Calculated properties

With r2SCAN meta-GGA, we obtain for Li8ZrW6N12 (P-31m) a density of 9.37 g/cm³, an energy above competing phases of 6 meV/atom and a cohesive energy of 5.49 eV/atom. With r2SCAN meta-GGA, we obtain for Ge2Mo2N5 (R3m) a formation energy of -0.32 eV/atom. Calculations on a (201)-oriented surface of Mo2MnB2 (P4/mbm) with r2SCAN meta-GGA yield a surface energy of 3.01 J/m2. Calculations on the (010) surface of SrPtO2 (Pmmm) with r2SCAN meta-GGA yield a surface energy of 0.89 J/m2. With Boltzmann equation in r2SCAN, we obtain for BaNi3O6 (C2/m) (temperature: 300) a mean width of the phonons, as a share of their frequency, in r2SCAN at 300 K of 0.8 % and a share of the lattice thermal conductivity that is tunnelling between modes at 300 K by the Boltzmann equation in r2SCAN of 1.86 %. Calculations on CaTe2 (Pnnm) with r2SCAN meta-GGA yield a calculated least direct gap of 1.50 eV. Calculations on Ti6Si2B (P-62m) with r2SCAN, from the Fermi surface yield a mean plasma frequency of 2.99 eV. Calculations on BaCaYInTe4 (P2/m) with r2SCAN meta-GGA yield a bulk modulus of 34 GPa. Calculations on Ga5As5H5I2BrCl2 (P3m1) (gap: HSE06, wavelength: 589, thickness: 500) with r2SCAN with spin-orbit coupling, by independent particles and with the shift to HSE06's gap (remark: rough) yield an absorption coefficient at 589 nm with spin-orbit coupling of 1.83 per μm. Calculations on Sr21La6O26 (Fm-3m) with r2SCAN meta-GGA yield a net magnetic moment of 0.00 μB/atom. Calculations on Li2YScC2 (R3m) with HSE06 hybrid DFT yield a calculated band gap of 1.56 eV. With r2SCAN+rVV10, we obtain for Hg2Zn3Se5 (Imm2) a formation energy of -0.58 eV/atom. Calculations on Li2Ca3Ge2Te4Se2 (R-3m) with r2SCAN+rVV10 yield a static dielectric constant of 42.2. Calculations on NaRhGeO4 (Pmmn) with HSE06 hybrid DFT yield a calculated band gap of 3.60 eV. With HSE06 hybrid DFT, we obtain for Zn2BeO3 (Imm2) a volume of 10.0 Å³/atom. Calculations on (SF3)(BF4) (I222) (element: S) with BSE on r2SCAN yield a depth of the S K edge's first peak under the conduction band by the Bethe-Salpeter equation of 8.2 eV and a linear dichroism of the S K edge of 0.99 Mb. With HSE06 hybrid DFT, we obtain for BN (P63mc) (temperature: 300, grain: 20) a lattice thermal conductivity in its best direction at 300 K by the Boltzmann equation in HSE06 of 147.25 W/(m K), a mean lattice thermal conductivity with one isotope of each element at 300 K by the Boltzmann equation in HSE06 of 90.69 W/(m K), a share of the heat-carrying phonons' scattering that is by four-phonon collisions at 300 K by the Boltzmann equation in HSE06 of 6.1 %, a free path beyond which half of the heat is carried at 300 K by the Boltzmann equation in HSE06 of 328.5 nm, a lattice thermal conductivity along a at 300 K by the Boltzmann equation in HSE06 of 54.36 W/(m K) and a lattice thermal conductivity along b at 300 K by the Boltzmann equation in HSE06 of 54.36 W/(m K). In experiments on BN (h-BN, P63/mmc), the thermal conductivity is 390 W/(m K) (in the basal plane, 298 K). Calculations on Al2GeSe (Pmc21) with r2SCAN+rVV10 yield a shear modulus of 35 GPa and a Young's modulus of 88 GPa. With HSE06 hybrid DFT, we obtain for BaSrTi2O6 (P4/mmm) a calculated band gap of 3.30 eV. Measurements on Ba0.5Sr0.5TiO3 (alloy, Pm-3m) find an optical gap of 3.96 eV (film). Calculations on Rb2BaCu (P-3m1) with a learned potential, harmonic, on a structure that the potential relaxed and DFT didn't yield a lowest optical phonon at Γ (negative if imaginary) by a learned potential of 8 cm⁻¹, a highest phonon at Γ without the LO shift by a learned potential of 118 cm⁻¹, a lowest phonon among the waves that double the cell (negative if imaginary) by a learned potential of 3 cm⁻¹, a most imaginary phonon (negative, or 0 if there is none) by a learned potential of 0 cm⁻¹, a top of the phonon spectrum by a learned potential of 129 cm⁻¹ and a mean phonon frequency by a learned potential of 61 cm⁻¹. With HSE06 hybrid DFT, we obtain for KAlSnSb2 (P3m1) a calculated least direct gap of 1.26 eV. With DFT (PBEsol), we obtain for the (112) surface of YZrRh (Pnma) a work function of 3.56 eV. Calculations on InGa3Al3 (I4mm) with r2SCAN meta-GGA yield a formation energy of 0.10 eV/atom. With r2SCAN+U, we obtain for FeRh15O24 (P1) a bulk modulus of 259 GPa. With HSE06 hybrid DFT, we obtain for Te8S (C2) a calculated band gap of 1.02 eV. Calculations on a (210)-oriented surface of LiSc3C (Pm-3m) with r2SCAN meta-GGA yield a work function of 3.09 eV. Calculations on the (210) surface of Ru2Si (Fm-3m) with r2SCAN meta-GGA yield a surface energy of 1.79 J/m2. Calculations on the (001) surface of Mg2Nb2Ag5In (P4mm) with DFT (PBEsol) yield a surface energy of 1.05 J/m2. Calculations on FeGa2N3 (Cmc21) with r2SCAN meta-GGA yield a shear modulus of 92 GPa and a Young's modulus of 237 GPa. Calculations on TaMoO4 (P2/c) with r2SCAN+U yield a calculated least direct gap of 2.74 eV. With Boltzmann equation in r2SCAN+U, we obtain for Mg4NiO5 (R-3m) (temperature: 300) a mean width of the phonons, as a share of their frequency, at 300 K by the Boltzmann equation in r2SCAN+U of 0.86 % and a share of the lattice thermal conductivity that is tunnelling between modes at 300 K by the Boltzmann equation in r2SCAN+U of 2.59 %. Calculations on Li2ZnSnS4 (I-4) with HSE06 hybrid DFT yield a calculated least direct gap of 3.35 eV. Measurements on Li2ZnSnS4 (Pc) find a band gap of 2.87 eV (powder, diffuse reflectance).